First-principles data

K2CaH2Cl2 (P4/mmm) was studied in PBE+D3(BJ) (remark: doubtful), where its hole mass (harmonic mean over directions) equals 1.658 m_e.
rhombohedral ordered In₀.₆Ga₀.₄N (R3m) was studied in r2SCAN+SOC (remark: doubtful: the gap is so narrow that the bands may be inverted), where its hole mass (harmonic mean over directions) equals 0.102 m_e.
tetragonal GeSi₂ (I4̄m2) was studied in PET-OMat-S (machine-learned potential), where its formation energy equals 0.02 eV per atom.
A freestanding sheet of thallium iodide (TlI) (isotropic in-plane strain of +1.5%) was studied in SCAN, where its energy relative to the unstrained cell equals 2.560 meV/atom and its mean in-plane stress, positive in tension equals 0.453 N/m.
Within GGA-PBE, rhombohedral InBPSb (R3m) is found to have a density of 5.173 g/cm³, a mean distance to the nearest neighbour of 2.209 Å, a lattice constant a of 3.952 Å, a lattice constant c of 19.82 Å and a mean distance from the B site to its 4 nearest neighbours of 2.290 Å.
tetragonal strontium plumbate (SrPbO₃) (I4/mcm) was studied in SevenNet-0 (machine-learned potential), where its formation energy equals -1.74 eV per atom. As measured, SrPbO3 (Pnma) has a formation enthalpy of -949.4 kJ/mol (powder, 298.15 K, isoperibol solution calorimetry in 6M HCl).
Within MACE-MPA-0 (machine-learned potential), CuPt-ordered In2PAs (R3m) (+2% biaxial strain in the (0001) plane, other dimensions held) is found to have an energy relative to the unstrained cell of 9.597 meV/atom and a mean in-plane stress, positive in tension of 2.611 GPa.
monoclinic CoNiI₄ (C2/m) was studied in rev-vdW-DF2, where its density of states within about 0.2 eV of the Fermi level equals 0.764 states/eV per atom, its spin polarisation near the Fermi level equals 35.88 % and its largest spin moment on one atom equals 1.093 μB.
Within DFT-LDA, tetragonal Lu₂MnAlO₆ (P4/mmm) is found to have a spin polarisation near the Fermi level of -83.89 %.
trigonal Al₃N₂P (P3m1) was studied in GGA-PBE, where its formation energy equals -0.83 eV per atom.
Within rVV10, trigonal FeMn₂ (P3̄m1) (remark: doubtful) is found to have a density of states within about 0.2 eV of the Fermi level of 1.847 states/eV per atom and a mean Fermi velocity of 2.751 10⁵ m/s.
Within GGA-PBE, CrGa2O4 (Fd-3m) (remark: not the ground state) is found to have a formation energy of -1.57 eV per atom.
trigonal CrSSe (P3m1) was studied in SCAN, where its density of states within about 0.2 eV of the Fermi level equals 0.461 states/eV per atom, its mean Fermi velocity equals 4.577 10⁵ m/s, its spin polarisation near the Fermi level equals 54.34 % and its largest spin moment on one atom equals 2.735 μB.
hexagonal KSrCO₃F (P6̄m2) (+4.5% [0001] uniaxial strain, lateral dimensions fixed) was studied in PBE+D3(BJ)-ATM (remark: without LO-TO splitting), where its highest zone-center phonon equals 1402 cm⁻¹.
orthorhombic WZr₂TaSi₄ (Pmmm) was studied in DFT-LDA, where its computed band gap equals 0.00 eV.
tetragonal CeFeCoGe₂ (I4̄m2) was studied in GGA-PBEsol, where its volume equals 15.7 Å³ per atom.
Ge2Bi2Te5 (Cm) (-2% biaxial strain in the (100) plane) was studied in GGA-PBEsol, where its energy relative to the unstrained cell equals 8.162 meV/atom and its mean in-plane stress, positive in tension equals -2.087 GPa.
wurtzite Si₀.₅Ge₀.₅ (-1.2% strain applied along the [112̄0] axis) was studied in Tersoff (force field), where its volume equals 21.1 Å³ per atom.
monoclinic Nb₄Hf₂C₃ (C2/m) was studied in r²SCAN, where its density of states within about 0.2 eV of the Fermi level equals 0.570 states/eV per atom.
tetragonal HfSnS₄ (P4̄m2) (at p = 3 GPa) was studied in GGA-PBEsol, where its computed band gap equals 0.00 eV.
Within TPSS, A15 Mo₃Pt is found to have a density of states within about 0.2 eV of the Fermi level of 0.985 states/eV per atom.
rock-salt MnO (Fm-3m) was studied in GGA-PBEsol (remark: not the ground state; doubtful), where its density equals 5.756 g/cm³. Experiment gives it a density of 5.46 g/cm³ (manganosite).
Within PET-MAD-S 1.6 (machine-learned potential), GeSi11 (Cm) is found to have a lowest optical phonon at the zone centre (negative if imaginary) of 101.4 cm⁻¹.
cubic ordered CsCl₀.₅Br₀.₅ (Fm3̄m) was studied in r²SCAN, where its Poisson's ratio (Hill average) equals 0.267, its longitudinal speed of sound in a polycrystal equals 2.652 km/s, its transverse speed of sound in a polycrystal equals 1.496 km/s and its elastic Debye temperature equals 147.2 K.